Computed values

We ran DFT-PBEsol on CoAl (Cm) (+2% biaxial strain in the (010) plane) (remark: doubtful) and found that its strain-induced change in total energy is 8.817 meV per atom. We ran DFT-PBE on θ-Al<sub>2</sub>O<sub>3</sub> (C2/m, #12) (-0.5% strain applied along the [010] axis) and found that its strain-induced change in total energy is 0.248 meV per atom and its σ<sub>uniaxial</sub> (tensile > 0) is -1.663 GPa. We ran DFT-PBEsol on trigonal Hg<sub>4</sub>Zn<sub>4</sub>S<sub>3</sub>Te<sub>5</sub> (P3m1, #156) and found that its computed band-gap energy is 0.0 eV. When monoclinic GaAlS<sub>3</sub> (Cm, #8) is calculated with MACE-MPA-0 (machine-learned potential), the bulk modulus is 71 GPa. We ran HSE06@PBE on tetragonal Sr<sub>4</sub>P<sub>2</sub>O (I4/mmm, #139) (using the Sr<sub>4</sub>As<sub>2</sub>O cell parameters) and found that its computed band-gap energy is 2.1 eV. We ran PET-OMat-S (machine-learned potential) on antifluorite Mg<sub>2</sub>Pb (+1.5% isotropic strain within the (001) plane) and found that its frequency of the lowest Γ-point optical mode (negative values denote imaginary frequencies) is 157.0 cm⁻¹. When tetragonal YSc<sub>2</sub>N<sub>3</sub> (I4/mmm, #139) is calculated with BLYP, the bulk modulus is 168 GPa. When zinc-blende ZnSe (F-43m) (+2.4% biaxial strain in the (001) plane) is calculated with rev-vdW-DF2, the effective mass of electrons is 0.08 m₀. When unstrained ZnSe (F-43m) is measured, the electron mass is 0.13 m_e. When orthorhombic Ir<sub>4</sub>CoCu<sub>4</sub>Al<sub>7</sub> (Cmm2, #35) (-1.5% isotropic strain within the (100) plane) is calculated with DFT (LDA), the average DOS within approximately ±0.4 eV of the Fermi level is 0.442 states/eV per atom, the DOS spin polarization near E<sub>F</sub> is -35.45 %, the largest local spin magnetic moment μ<sub>spin</sub> is 1.348 Bohr magnetons, the strain-induced change in total energy is 6.843 meV per atom and the ⟨σ<sub>∥</sub>⟩ (tension positive) is -5.678 GPa. When hexagonal TiCo<sub>6</sub>Ge<sub>6</sub> (P6/mmm, #191) (-4.5% isotropic strain within the (0001) plane) is calculated with DFT-PBEsol, the strain component in the direction normal to (0001) is 2.680 %. We ran HSE06@PBE on tetragonal MgNb<sub>2</sub>O<sub>6</sub> (P4<sub>2</sub>/mnm, #136) and found that its computed band-gap energy is 4.2 eV. Measurements on MgNb2O6 (Pbcn) find an optical gap of 4.2 eV (single crystal, 15 K, optical absorption edge). When a two-dimensional structure of InGaSSe (uniaxially strained by +2% along a shortest lattice vector) is calculated with DFT-r2SCAN, the computed band-gap energy is 1.7 eV.